DFT results

Q: What does r²SCAN give for ZnNa4O3 (C2/m)?
A: The volume is 13.9 Å³/atom.

Task: estimate the r²SCAN+rVV10 result for a Ta2SiB2(001) slab (Pmmn).
Answer: E_surf 2.43 J m-2

Task: estimate the r²SCAN+rVV10 result for Ru3NaRbAs3 (P4mm).
Answer: net magnetization 0.00 μB per atom

Task: estimate the r²SCAN result for a RuNbB(201) slab (Pmma).
Answer: E_surf 2.99 J m-2

Q: What does r²SCAN give for La2Pt (Pnma)?
A: The formation energy from the elements is -0.85 eV per atom.

Q: What does VASP (LAK) give for AlGaAsSb strained by +1.2% and capped with Al2In2PAs3, cation layer first (remark: positive if it keeps its carrier in the second material)?
A: The CBO is 0.300 eV.

Q: What does r²SCAN+rVV10 give for KBe4P3 (P4/mmm)?
A: The volume is 15.5 Å³/atom.

Q: What does r²SCAN give for Ga2RuMnLa2 (P-4m2)?
A: The net magnetization is 0.00 μB per atom.

Q: What does r²SCAN give for TiCu3NaSe4 (P-43m)?
A: The formation energy from the elements is -0.80 eV per atom.

Task: estimate the r²SCAN result for a He_i center in Ga3Ti5 (P63/mcm).
Answer: binding energy of an extra helium atom to the host lattice -1.97 eV, ΔV on adding one He atom 6.6 Å3 and Δμ_tot of the cell upon incorporation of a single He atom -1.64 μ_B

Q: What does a hybrid's calculation of manganese's light (HSE06 ΔSCF on r²SCAN+U's structure, scaled to measurement) give for MgWO4·H2O (C2/c)?
A: The emission energy Eem of Mn²⁺ is 1.59 eV.

Q: What does r²SCAN give for W2Tb2C3 (C2/m)?
A: The formation energy from the elements is -0.42 eV per atom.

Task: estimate the r²SCAN result for RhThP (P63/mmc).
Answer: D_calc 10.28 g/cm3, energy relative to competing phases -40 meV per atom, energy of cohesion 6.37 eV per atom and D(EF) 0.34 per eV per atom

Task: estimate the r²SCAN result for AuTbGe (P63mc).
Answer: D_calc 11.32 g/cm3, energy relative to competing phases -102 meV per atom and D(EF) 0.13 per eV per atom

Task: estimate the GGA-PBE result for NiBaS2 (P4/nmm).
Answer: formation energy from the elements -1.23 eV per atom

Q: What does r²SCAN+rVV10 give for Pb(OH)2 (P-3m1)?
A: The D_calc is 6.38 g/cm3 and the energy relative to competing phases is 81 meV per atom.
Measurements on Pb(OH)2 (phase not stated) find a density of 5.69 g/cm³.

Q: What does band alignment in G0W0 (on r²SCAN's bands) give for the (100) surface of Li2PbZnO4 (I-4)?
A: The IP (G0W0) is 8.73 eV and the EA (G0W0, most stable surface) is 5.90 eV.

Task: estimate the HSE result for CsBeBN2 (P1).
Answer: calculated electronic band gap 2.69 eV

Task: estimate the DD-r²SCANH with spin-orbit coupling result for HfPbO4 (Cmmm).
Answer: calculated electronic band gap 3.19 eV

Task: estimate the r²SCAN result for Ru5Nb2TiGe2 (R-3m).
Answer: D_calc 10.13 g/cm3, energy relative to competing phases 56 meV per atom, energy of cohesion 6.16 eV per atom and D(EF) 0.60 per eV per atom

Task: estimate the r²SCAN+rVV10 result for ScPSe (Pnma).
Answer: D_calc 4.71 g/cm3, energy relative to competing phases 32 meV per atom, energy of cohesion 4.93 eV per atom and D(EF) 0.02 per eV per atom

Task: estimate the VASP (PBEsol with hybrid band edges) result for CdTe–ZnTe alloy (50% ZnTe) doped with P to 10^20 cm⁻³, grown at 1000 °C, anion share 0 and a hydrogen partial pressure of 10^0 bar, with a post-growth anneal at 400 °C.
Answer: log10 of the free hole concentration p in cm⁻³ 19.25, acceptor binding energy 0.0472 eV, base-10 logarithm of the compensating charge per cubic centimeter 19.89 and supersaturation expressed as a chemical potential difference 0.209 eV

Task: estimate the r²SCAN result for CdSeO4 (Pmn21).
Answer: D_calc 5.23 g/cm3, energy relative to competing phases 8 meV per atom and energy of cohesion 3.48 eV per atom

Q: What does r²SCAN give for CoZrAs (Pnma)?
A: The formation energy from the elements is -0.86 eV per atom.